First-principles data

Sn2MgO5 in Cmc2_1, #36 / HSE06 / computed band-gap energy 3.68 eV
Al2MgSiP4 in Pc, #7 / DD-r2SCANH / computed band-gap energy 2.47 eV
Mn4Co4SbAs3 in P-43m / r2SCAN / computed band-gap energy 0.00 eV
Fe2PbO4 in Pnma, #62 / r2SCAN+U / computed band-gap energy 1.62 eV
Cs2CdGeTe4 in C2 / r2SCAN+rVV10 / computed band-gap energy 1.12 eV
MgSb2B2F14 in R3, #146 / DD-r2SCANH with spin-orbit coupling / computed band-gap energy 8.78 eV
α-CF4 / rev-vdW-DF2 / computed band-gap energy 9.13 eV
HfSe in R-3m / rev-vdW-DF2 / computed band-gap energy 0.00 eV
AgBaSb in P6_3/mmc, #194 / HSE06 / computed band-gap energy 0.53 eV
AgVO3 in Fmmm / DD-r2SCANH with spin-orbit coupling / computed band-gap energy 2.90 eV
Ni2AsO4F in Cc, #9 / r2SCAN+U / computed band-gap energy 3.38 eV
Pt3CaO7 in R-3, #148 / HSE06 / computed band-gap energy 2.94 eV
IrGeAs in Pmn21 / HSE06 / computed band-gap energy 0.34 eV
Mg3N2 in P-3m1 / HSE06 / computed band-gap energy 2.83 eV; vs measured: Mg3N2 (anti-bixbyite, Ia-3): band gap = 2.8 eV
V3K2O8 in P4bm, #100 / HSE06 / computed band-gap energy 3.13 eV; vs measured: optical gap = 0.5 eV (in the basal plane, ab-plane reflectance with Kramers-Kronig analysis)
TaOF3 in Immm, #71 / HSE06 / computed band-gap energy 4.49 eV